Calculated properties

NbMoSe4 [P-6m2], at 8 GPa; GFN1-xTB (tight binding); volume 17 Å³/atom
ordered In0.375Ga0.25Al0.375N [P3m1], +1.2% uniaxial strain along [11-20]; SevenNet-0 (machine-learned potential); energy relative to the unstrained cell 1.151 meV/atom; uniaxial stress, positive in tension 2.382 GPa
ordered InTe0.75S0.25 [Cmmm]; PET-OMAD-S (machine-learned potential); formation energy -0.3 eV/atom
VWN [Cm]; DFT-LDA; density of states within about 0.2 eV of the Fermi level 0.741 states/eV per atom
Y2Fe5Ni5 [Amm2]; DFT (PBE); net magnetic moment 1.1 μB/atom
WTaC2 [P4/mmm], on the lattice of TaNbC2; DFT (PBE); bulk modulus 296 GPa
CdInAlO4 [R3m], +0.8% biaxial strain in the (11-20) plane; DFT (PBEsol) (remark: doubtful); hole mass (harmonic mean over directions) 2.530 m_e
Co2MoB4 [Immm], +3% biaxial strain in the (010) plane; PET-MAD-S 1.6 (machine-learned potential); volume 8 Å³/atom; vs observed: unstrained Co2MoB4 (Immm): volume 8.34 Å³/atom (diffraction)